First-principles data

Task: estimate the PET-OMAD-S (machine-learned potential) result for a neutral vacancy on the calcium sublattice in YCaPS (No. 47) (under -1.6% of biaxial strain in the (100) plane (on the ordered crystal's own axes), 32-atom cell, from the pure elements).
Answer: E_f 5.00 eV

Task: estimate the WC result for Hg3CdSe4 (No. 215).
Answer: V/N 29.1 Å³/atom

Q: What does LAK give for CaBaH4Ge2O8 (No. 82) (remark: doubtful: it includes the strain energy of another functional's geometry)?
A: The enthalpy of mixing ΔH_mix from the I-42d end members BaH2GeO4 and CaH2GeO4 is 28.50 meV/atom.

Q: What does r2SCAN+SOC give for a (111)-oriented surface of alpha′-InAg3 (No. 221) (14.7 Å film)?
A: The workfunction is 4.40 eV.

Q: What does WC give for a lead atom occupying a gallium lattice site (site 3 of 3) in Al3Ga3P2As4 (No. 156) (1 in 9) (remark: doubtful)?
A: The net spin magnetisation per cell is 0.244 μ_B and the maximum local spin moment is 0.027 μ_B.

Q: What does HSE give for neutral selenium on the bismuth site (site 1 of 4) in Bi4Se3Te3 (No. 8) (30-atom cell) (remark: doubtful: the run may have ended in a false, metastable or unconverged electronic or spin state)?
A: The calculated largest Eg near the Fermi energy is 0.296 eV, the calculated HOMO-LUMO gap is 0.000 eV, the net spin magnetisation per cell is 0.000 μ_B and the maximum local spin moment is 0.000 μ_B.

In the lab, the (111) surface of Pd (Fm-3m) shows a work function of 5.67 eV ((111) face, from a review of measurements).
Task: estimate the GGA-PBE result for a (111)-oriented surface of fcc Pd (4.5 Å film).
Answer: workfunction 5.13 eV

Q: What does GGA-PBE give for a neutral Te vacancy in a sheet of TiSTe (under +3% of biaxial strain in its plane, 36-atom cell) (remark: doubtful)?
A: The electron affinity χ is 5.01 eV.